Simulation summary

[PBEsol] ordered Sr₀.₅Ca₀.₅RuO₃ (P4/mmm): largest on-site spin moment = 1.226 μ_B
[LDA] ordered Ge₀.₂₅Si₀.₇₅O₂ (Cmmm), +1.6% biaxial (001) strain at constant perpendicular cell length: directionally averaged hole effective mass (harmonic mean) = 1.248 m_0, strain energy = 7.307 meV per atom, average in-plane stress (tensile positive) = 8.692 GPa
[GFN1-xTB (tight binding)] wurtzite BP (P6₃mc), -3% strain applied along the [112̄0] axis (remark: without LO-TO splitting): highest Γ-point phonon frequency = 819 cm-1; vs experiment: unstrained BP (zinc blende, F-43m): highest zone-centre phonon 794 cm⁻¹ (300 K, Raman scattering)
[PBEsol] TiGaSb (Fdd2), +2.25% shear strain between [001] and [010]: mean NN distance = 2.726 Å, smallest first-neighbour distance of titanium = 2.714 Å, distance from titanium to the furthest atom in its first coordination sphere = 3.505 Å
[SevenNet-0 (machine-learned potential)] ScAl₃O₆ (R3): formation energy per atom = -3.1 eV atom⁻¹
[rigid-ion Morse (force field)] ordered Ba₀.₅Ca₀.₅TiO₃ (Imm2), under biaxial strain of +2% in the (001) plane (remark: doubtful): strain energy = 10.27 meV per atom, average in-plane stress (tensile positive) = 6.559 GPa
[PBEsol] Si5Ge2Sn3 (R3m), at 1.5 GPa: V/N = 24 Å^3/atom
[LDA] In₄NSb₃ (Amm2): crystal density = 6.219 g/cc, mean NN distance = 2.470 Å, unit-cell edge length a = 4.245 Å, cell parameter along the b axis = 8.676 Å, c = 12.16 Å, average distance from the Sb site to its 4 nearest neighbors = 2.790 Å
[PET-OMAD-S (machine-learned potential)] HfWTi3C5 (R3m): modulus of rigidity (Hill average) = 169.1 GPa, isotropic Young's modulus in the Voigt–Reuss–Hill (VRH) scheme = 416.5 GPa, elastic stiffness constant C11 = 477.7 GPa, elastic stiffness constant C12 = 135.7 GPa, elastic stiffness constant C13 = 162.7 GPa, elastic stiffness constant C33 = 445.8 GPa
[PBEsol] Lu₂ScAlO₆ (R3̄), R3̄ configuration, 36% heteroatomic pairs: formation energy per atom = -3.4 eV atom⁻¹
[SevenNet-l3i5 (machine-learned potential)] CuZnO2 (P3m1): formation energy per atom = -0.9 eV atom⁻¹
[PBEsol] hcp Cd (P6₃/mmc): unit-cell edge length a = 2.940 Å, c = 5.640 Å, crystal density = 8.842 g/cc, mean NN distance = 2.940 Å; vs experiment: a = 2.97, c = 5.61 Å (hcp, 298 K), density 8642 kg/m³, or 8.642 g/cm³ (hcp, 299 K)
[rSCAN] CaPdF₄ (I4/mcm): calculated lowest direct band-gap energy E_dir = 1.401 eV
[PBEsol] Ca2BiCl (P3m1): elastic stiffness constant C33 = 46.02 GPa, elastic stiffness constant C44 = 5.63 GPa, Poisson's ratio νH in the Hill approximation = 0.359, longitudinal wave velocity of the polycrystalline aggregate = 3.153 km/s, polycrystalline shear wave velocity = 1.480 km/s, elastic Debye temperature θD = 152.8 K
[LDA] Sc₂Ge₂Te₅ (P3̄m1), -2.4% strain applied along the [0001] axis: calculated lowest direct band-gap energy E_dir = 0.684 eV
[PBE] ordered Cd₀.₂Zn₀.₈Se (I4̄m2): V/N = 25 Å^3/atom
[r2SCAN] δ-WN (P-6m2), +3% biaxial strain in the (0001) plane (remark: doubtful: the k-mesh, or the interpolation on it, may be too coarse): DOS near EF (about ±0.2 eV) = 0.504 states/eV per atom
[revPBE] Pt₃Co₂Ni (Cmmm) (remark: doubtful: it includes the strain energy of another functional's geometry): formation energy per atom = -0.1 eV atom⁻¹
[SevenNet-l3i5 (machine-learned potential)] GeSc2Se2Te2 (I-4m2): lowest q = 0 optical phonon frequency ν_opt (minus sign if imaginary) = -26.31 cm-1
[SCAN] MnCoGe (P6₃/mmc): DOS near EF (about ±0.2 eV) = 0.544 states/eV per atom, spin polarization P close to the Fermi level = -1.46 %, largest on-site spin moment = 3.334 μ_B; vs experiment: ordered moment 2.4 μB (hexagonal Ni2In-type, for Mn, NMR)
[r²SCAN+rVV10] Nb3HfO8 (Cmmm): calculated VBM–CBM gap = 0.0 eV
[r²SCAN+D3(BJ)] Mg₃P₂ (P3̄m1): formation energy per atom = -0.8 eV atom⁻¹; vs experiment: Mg3P2 (Ia-3): formation enthalpy -464 kJ/mol, or -0.962 eV/atom (298 K)
[TPSS] YAlN₂ (R3̄m) (remark: without LO-TO splitting): highest Γ-point phonon frequency = 619 cm-1
[HSE06] Ba₂MnMoO₆ (Fm3̄m), under biaxial strain of +4.5% in the (001) plane: magnetic moment per atom = 0.5 μB/atom